DFT results

GeSb2Te4, sheet / HSEsol / calculated direct band gap: 0.768 eV
CsCl-type LaZn (space group No. 221) / PET-OMAD-S (machine-learned potential) / V/N: 24.9 Å³ per atom; vs lab value: volume = 26.37 Å³/atom (diffraction)
hexagonal YMn3Si2 (space group No. 191) / GGA-PBE / V/N: 14.9 Å³ per atom
ThO2 (space group Pnma) / GGA-PBEsol / total (electronic + ionic) dielectric constant: 35.7; vs lab value: ThO2 (Fm-3m): static permittivity = 18.9 (298 K)
anti-CdI2-type Ta2C, (0001) in-plane biaxial strain of -1.5%, no out-of-plane cell relaxation / GGA-PBEsol (remark: without LO-TO splitting) / maximum zone-center phonon frequency (no LO-TO splitting): 692 cm-1
trigonal YGaN2 (space group No. 156) / PBEsol+SOC / m_e*: 0.14 m₀
ScGaZnO4 (space group R3m) / GGA-PBEsol / frequency of the lowest Γ-point optical mode (negative values denote imaginary frequencies): 102.5 cm-1
hexagonal AuAlTe2 (space group No. 187), under an applied pressure of 2 GPa / LDA / a: 4.430 Å / c lattice constant: 19.40 Å / density ρ: 7.239 g/cm³ / average distance from each atom to its closest neighbor: 2.635 Å / mean first-shell distance at the Al site: 2.669 Å
tetragonal Ba3ZrTi2O9 (space group No. 123), under biaxial strain of -3% in the (100) plane / HSE03 / calculated direct band gap: 3.202 eV
hexagonal GeSiC2 (space group No. 186) / GGA-PBE / V/N: 11.4 Å³ per atom
orthorhombic IrWO5 (space group No. 38), under biaxial strain of +1.6% in the (001) plane / r²SCAN / net spin moment: 0.00 μB/atom
rhombohedral In2Ga3N5 (space group No. 160) / LDA (remark: doubtful: it includes the strain energy of another functional's geometry) / formation energy from the elements: -0.64 eV atom⁻¹
Al3PAsSb (space group P3m1), at 6 GPa / PET-MAD-S 1.6 (machine-learned potential) / frequency of the lowest Γ-point optical mode (negative values denote imaginary frequencies): 52.06 cm-1
orthorhombic Fe9PtPdNi (space group No. 38) / GGA-PBEsol / largest Fe–ligand distance in the first coordination shell: 2.643 Å
monoclinic AgGaCl4 (space group No. 12) / PBE+D3(BJ) / formation energy from the elements: -0.92 eV atom⁻¹
C15 LaAl2 / LDA / electronic density of states near the Fermi level (within about 0.2 eV): 0.635 states/eV per atom